First-principles data

DFT (LDA) predicts that hexagonal MnSe in P63/mmc (90-degree spiral spin configuration) has a magnetization M of 0.00 μB per atom. AM05 predicts that stannite-type CdCu2Se4Sn (shear strain of +6.75% between the [100] and [001] directions) has a computed VBM–CBM gap of 0.00 eV. In experiments on unstrained CdCu2Se4Sn (tetragonal, I-42m), the band gap is 0.89 eV. DFT (r2SCAN) gives trigonal C4Mo2TaW in P3m1 ((0001) in-plane biaxial strain of +2%) a computed VBM–CBM gap of 0.00 eV. r²SCAN+D4 predicts that triclinic C20H20F6O4PS12 in P-1 has a density of states within about 0.4 eV of the Fermi energy of 0.068 states/eV per atom. HSE06+D3 predicts that In5Ga3Te4Se4 in P3m1 (at 2 GPa) has a computed Eg (direct) of 0.667 eV. CAM-B3LYP gives tetragonal AuKSe in P4/nmm a computed VBM–CBM gap of 3.03 eV. PET-OMat-S (machine-learned potential) predicts that cubic AlPtRhRu in F-43m has a lowest zone-center optical phonon frequency (negative if imaginary) of 106.8 cm^-1. DFT-PBEsol predicts that cubic CoTi2 in Fd-3m has a formation energy from the elements of -0.29 eV atom⁻¹. MACE-MPA-0+D3(BJ) (machine-learned potential) gives trigonal GaInTe2 in P3m1 a Voigt–Reuss–Hill shear modulus of 14.78 GPa, a Young's modulus (Voigt–Reuss–Hill average) of 36.60 GPa, a C11 of 58.74 GPa, a C12 of 22.03 GPa, a C13 of 8.15 GPa and a C33 of 31.15 GPa. TASK gives trigonal Cd3MgS3Te in P3m1 (external pressure of 4 GPa) a computed Eg (direct) of 1.640 eV. DFT-PBEsol gives cubic O3SrV in Pm-3m (shear strain of +6.75% between the [110] and [001] directions) (remark: doubtful: the k-mesh, or the interpolation on it, may be too coarse) a magnetization M of 0.07 μB per atom. AM05 gives cubic Mo in Im-3m ((111) in-plane biaxial strain of -2.25%) a cell volume per atom of 15.0 Å3/atom. As measured, unstrained Mo (Im-3m) has a volume of 15.58 Å³/atom (diffraction).